First-principles data

Calculations on spinel MgCr2O4 with PBEsol (remark: not the ground state) yield an atomic volume of 10 Å^3/atom. When it is measured, the volume is 10.33 Å³/atom (diffraction).
With PBE, we obtain for cubic ordered HgSe0.25Te0.75 (P-43m, #215) (-2.4% uniaxial strain along [111]) a length of lattice vector a of 6.541 Å, a theoretical density of 7.507 g/cm³, a mean NN distance of 2.784 Å, a distance from selenium to the closest atom in its first coordination shell of 2.740 Å and an avg. transverse strain ε_T of 0.692 %.
With PET-OMat-S (machine-learned potential), we obtain for tetragonal AgCu2AuSn2 (I4mm, #107) a formation energy per atom of 0.0 eV per atom.
With PBEsol, we obtain for tetragonal Fe7Co4Ni3 (P4/mmm, #123) (-2.25% uniaxial strain along [001], other dimensions held) a calculated band gap E_g of 0.0 eV.
Calculations on Cs2PbGeI6 (Fm-3m) with PBEsol yield a birefringence Δn (n_e − n_o) of 0.000.
With PBEsol, we obtain for CdHgS2 (P-4m2) a lowest optical-branch frequency at the BZ center (negative for an imaginary mode) of 34.13 cm^-1.
Calculations on alpha-SnO (P4/nmm, #129) (+0.8% uniaxial strain along [001]) with LDA yield a DOS near E_F (about ±0.2 eV) of 0.060 states/eV per atom, a strain energy of 0.054 meV atom⁻¹ and a σ_uniaxial (tensile > 0) of 0.362 GPa.
Calculations on tetragonal ordered Mo0.5W0.5O3 (P4mm, #99) (+0.75% biaxial strain in the (001) plane) with HSE06@PBE yield a calculated band gap E_g of 1.8 eV.
Calculations on rhombohedral CuGaSTe (R3m, #160) with PBEsol (remark: without LO-TO splitting) yield a highest-frequency Γ mode without LO–TO splitting of 377 cm^-1.
Calculations on orthorhombic Ta2O5 (Pmmn, #59) (-2.25% biaxial strain in the (100) plane) with PBE yield a calculated band gap E_g of 2.1 eV. As measured, unstrained Ta2O5 (phase not stated) has a band gap of 3.85 eV (crystalline).
With rev-vdW-DF2, we obtain for rhombohedral YGaN2 (R-3m, #166) a directional harmonic mean hole mass ⟨1/m_h*⟩⁻¹ of 0.672 m_0, a C11 of 299.9 GPa, a C12 of 134.3 GPa, a C13 of 90.28 GPa and a C33 of 323.0 GPa.
With PBEsol, we obtain for hexagonal HfTaNi6 (P-6m2, #187) a length of lattice vector a of 5.130 Å, a lattice parameter c of 4.251 Å, a theoretical density of 12.20 g/cm³, a mean NN distance of 2.493 Å, a distance from tantalum to the closest atom in its first coordination shell of 2.566 Å and a d_max from Ta to its first coordination shell of 2.613 Å.
Calculations on ReO3-type WO3 with GW (G₀W₀@PBEsol) yield a calculated E_g (direct) of 2.263 eV. As measured, WO3 (P21/c) has a smallest direct gap of 3.5 eV (direct optical gap, photoelectrochemical).
Calculations on D03 Fe3Ga (Fm-3m) with r2SCAN yield a DOS near E_F (about ±0.2 eV) of 0.909 states/eV per atom, a Fermi velocity averaged over the Fermi surface of 3.047 10⁵ m/s, a spin polarization ratio near the Fermi energy of -62.07 % and a largest atomic spin magnetic moment of 2.551 μB. Measurements on it find an ordered moment of 1.5 μB (for Fe, 298 K, site A).
With PBEsol, we obtain for rhombohedral AgAsSe2 (R-3m, #166) (at 2 GPa) a calculated band gap E_g of 0.0 eV. When AgAsSe2 (rocksalt (B1), Fm-3m) at ambient pressure is measured, the band gap is 0.9 eV.
Calculations on half-Heusler MnPtSn (-1% biaxial strain in the (111) plane) with PBE yield a DOS near E_F (about ±0.2 eV) of 0.601 states/eV per atom, a Fermi velocity averaged over the Fermi surface of 5.142 10⁵ m/s, a spin polarization ratio near the Fermi energy of -18.48 % and a largest atomic spin magnetic moment of 3.613 μB. Measurements on unstrained MnPtSn (cubic half-Heusler, F-43m) find an ordered moment of 3.52 μB (for Mn, 2 K, powder neutron diffraction).